Compound  Symmetry  Case  Functional  Remark  Result  measured
LaY2Co2B2C3  I4/mmm, No. 139  -  OFR2  -  net moment 0.10 μB per atom  -
AsSbSeTe2  C2, No. 5  -  SevenNet-l3i5 (machine-learned potential)  doubtful: it relaxed to a cell whose proportions differ from the given one's by over 8%  energy of formation -0.06 eV per atom  -
iron trigallide  P42/mnm, No. 136  +0.75% uniaxial strain parallel to [100]  MACE-MPA-0+D3(BJ) (machine-learned potential)  -  volume 15.3 Å³ per atom  unstrained FeGa3 (P42/mnm): volume 16.07 Å³/atom (diffraction)
Cu3Au-type Ni3In  -  shear strain of +3.6% between the [110] and [001] directions  rVV10  -  density of states within about 0.2 eV of the Fermi level 1.016 states/eV per atom; mean Fermi velocity 2.287 10⁵ m/s; spin polarisation near the Fermi level -52.18 %; largest spin moment on one atom 0.262 μB; energy relative to the unstrained cell 4.883 meV/atom; shear stress 3.271 GPa  -